1. ZrHfSe<sub>4</sub>, 2D sheet, +2.4% in-plane uniaxial strain perpendicular to the shortest lattice vector: HSEsol electron affinity χ 5.0 eV
2. SrMg2SnH8 (P-3m1): DFT-PBE crystal density 2.199 g/cc, average nearest-neighbor distance 1.918 Å, lattice parameter a 5.604 Å, c lattice constant 7.301 Å, ⟨d<sub>NN</sub>⟩ (Sn site, 6-fold coordination) 2.362 Å
3. Mo<sub>3</sub>W<sub>4</sub> (Fmm2), +1% strain applied along the [010] axis: DFT-PBEsol lattice parameter a 3.139 Å, length of lattice vector b 4.493 Å, c lattice constant 31.05 Å, crystal density 15.52 g/cc, average nearest-neighbor distance 2.714 Å, minimum first-shell distance around W 2.712 Å
4. InGa4As5 (Imm2): AM05 volume per atom 24 Å3/atom
5. TaSc<sub>2</sub>KO<sub>6</sub> (P4mm): DFT-r2SCAN (remark: doubtful) m<sub>e</sub>* 0.96 m_e
6. TiZrHf<sub>2</sub>O<sub>8</sub> (P-42m), (001) in-plane biaxial strain of -0.75%: PET-OMat-S (machine-learned potential) volume per atom 11 Å3/atom
7. B1 magnesium telluride: DFT (LDA) bulk modulus 50 GPa
8. SrTi2HfO6 (R32): DFT (LDA) (remark: doubtful: it includes the strain energy of another functional's geometry) ΔE<sub>f</sub> -3.3 eV atom⁻¹
9. NaLiSe (F-43m): DFT (LDA) hole conductivity effective mass (directional harmonic mean) 0.654 m_e
10. hexagonal diamond Si (P63/mmc): Tersoff (force field) (remark: without LO-TO splitting) maximum zone-center phonon frequency (no LO-TO splitting) 536 cm^-1 [experimental value: highest zone-centre phonon = 516 cm⁻¹ (4-layer polytype, powder, Raman at room temperature)]
11. AlGa<sub>4</sub>Sb<sub>5</sub> (I-4m2): DFT (LDA) bulk modulus 56 GPa
12. PdCo<sub>4</sub>Fe<sub>5</sub> (P4/mmm), (001) in-plane biaxial strain of +0.5%: DFT-PBEsol lattice parameter a 2.767 Å, c lattice constant 14.98 Å, crystal density 8.998 g/cc, average nearest-neighbor distance 2.441 Å, minimum first-shell distance around Pd 2.645 Å, d<sub>max</sub> from Pd to its first coordination shell 2.767 Å
13. hcp Pd (P63/mmc): PW91 volume per atom 15 Å3/atom [experimental value: Pd (Fm-3m): volume = 14.71 Å³/atom (diffraction)]
14. 4H-germanium, (10-10) in-plane biaxial strain of +1.5%: Tersoff (force field) (remark: without LO-TO splitting) maximum zone-center phonon frequency (no LO-TO splitting) 326 cm^-1 [experimental value: Ge (Fd-3m): highest zone-centre phonon = 300 cm⁻¹ (at room temperature, by Raman spectroscopy, on intrinsic Ge)]
15. ZnMgO<sub>2</sub> (P3m1): MACE-MPA-0 (machine-learned potential) relative energy E<sub>rel</sub> (reference: C2/m structure) -32.66 meV per atom
16. PbSnBa<sub>2</sub>O<sub>6</sub> (P4/mmm), under an applied pressure of 12 GPa: BLYP density of states within about 0.2 eV of the Fermi energy 0.071 states/eV per atom